compound & symmetry & system & functional & remark & mean atomic volume [A^3/atom] & experiment \\
\hline
In (indium) & I-43d & - & LDA & - & 24.4 & In (I4/mmm): volume 26.14 Å³/atom (diffraction) \\
ordered EuSe$_{0.5}$Te$_{0.5}$ & P4/mmm & - & MACE-MPA-0 (machine-learned potential) & - & 31.9 & - \\
Pd$_3$Mg$_3$As$_4$ & P-43m & - & PBEsol & - & 20.9 & - \\
Ag$_2$PbO$_2$ (silver plumbite) & C2/c & -3% biaxial strain in the (001) plane & PBE & - & 18.1 & unstrained Ag2PbO2 (C2/c): volume 17.30 Å³/atom (diffraction) \\
PtSr$_2$O$_2$S$_2$ & Imm2 & at 9 GPa & PET-OMat-S (machine-learned potential) & - & 17.5 & - \\
Sc$_2$Te$_3$ (scandium(III) telluride) & R-3m & - & LDA & - & 28.0 & Sc2Te3 (Fddd): volume 29.41 Å³/atom (298 K, diffraction) \\
PbAl2HfO6 & P4/mmm & - & MACE-MPA-0 (machine-learned potential) & - & 10.5 & - \\
MoNbCSi & Pmn2$_1$ & - & SevenNet-0 (machine-learned potential) & - & 13.4 & - \\
ordered Zr$_{0.8}$Hf$_{0.2}$O$_2$ & R-3m & at 8 GPa & PBEsol & - & 10.5 & - \\
fcc iron & - & - & PBE & not the ground state & 10.6 & volume 11.89 Å³/atom (diffraction) \\
Bi$_2$Sn$_3$ & Pn-3m & +3% uniaxial strain along [111] & MACE-MPA-0 (machine-learned potential) & - & 39.5 & - \\
Zn$_4$Cd$_3$MgO$_8$ & P3m1 & +2.25% biaxial strain in the (0001) plane & PBE & - & 14.3 & - \\
TiSe$_2$ (titanium diselenide) & P6$_3$/mmc & - & LDA & - & 20.4 & TiSe2 (P-3m1): volume 21.60 Å³/atom (diffraction) \\
Al$_2$Zr$_5$C$_3$ & R-3m & - & r2SCAN & - & 16.6 & - \\
HAuO2 & Pmn21 & - & MACE-MPA-0 (machine-learned potential) & doubtful: it relaxed to a cell whose proportions differ from the given one's by over 8% & 14.7 & - \\
SnGe3 & P3m1 & +0.5% uniaxial strain along [0001] & GFN1-xTB (tight binding) & - & 26.3 & - \\
ordered Sn$_{0.3}$Ge$_{0.6}$Si$_{0.1}$ & R3m & +0.5% biaxial strain in the (0001) plane & LDA & - & 26.0 & - \\
ReSSe & P-6m2 & - & optB88-vdW & - & 19.5 & - \\
CuAu-ordered GaP$_{0.5}$As$_{0.5}$ & P-4m2 & - & PBE & - & 22.6 & - \\
SnZnCdO$_4$ & Imma & - & LDA & - & 12.5 & - \\
AlGaNAs & P3m1 & - & SCAN & - & 16.5 & - \\
WNbCN & R3m & - & MACE-MPA-0 (machine-learned potential) & - & 10.8 & - \\
SnTiBa$_2$O$_6$ & P4/mmm & -1.2% biaxial strain in the (001) plane & rigid-ion Morse (force field) & - & 13.3 & - \\
Al$_2$Co$_3$GeO$_8$ & Imm2 & -2.25% uniaxial strain along [100] & rigid-ion Morse (force field) & - & 9.7 & - \\